DFT results

PET-OMat-S (machine-learned potential) gives InP in P4_2/mnm, no. 136 a volume per atom of 27.9 Å^3/atom. In the lab, InP (F-43m) shows a volume of 25.27 Å³/atom (diffraction). r²SCAN predicts that Ag2Au2SnPbO4 in C2 (-1% biaxial strain in the (001) plane) has a volume per atom of 17.2 Å^3/atom. GGA-PBEsol gives CaCdAsH in P6_3mc, no. 186 (+1% [11-20] uniaxial strain) a volume per atom of 19.6 Å^3/atom. GGA-PBEsol predicts that SrLaAsS in R3m has a volume per atom of 27.9 Å^3/atom. SevenNet-l3i5 (machine-learned potential) predicts that LaTiRh2Zn in I-4m2, no. 119 has a volume per atom of 19.2 Å^3/atom. SG4 predicts that Pb2Se3S in Pm has a volume per atom of 28.6 Å^3/atom. GGA-PBEsol gives Ag2InGaSeTe3 in P1, no. 1 a volume per atom of 29.9 Å^3/atom. PET-OMAD-S+D3(BJ) (machine-learned potential) gives K4Cu4SeS3 in Imm2 a volume per atom of 20.3 Å^3/atom. LDA gives YHfRuAg in P4mm, no. 99 a volume per atom of 18.9 Å^3/atom. GGA-PBEsol gives AgGaSe2 in P3m1, no. 156 a volume per atom of 21.3 Å^3/atom. Experiment gives AgGaSe2 (I-42d) a volume of 24.26 Å³/atom (diffraction). PET-MAD-S 1.6 (machine-learned potential) gives Na2BaS2 in P-3m1, no. 164 a volume per atom of 26.8 Å^3/atom. SOGGA gives Cs2RbSbF6 in Fm-3m, no. 225 a volume per atom of 22.4 Å^3/atom.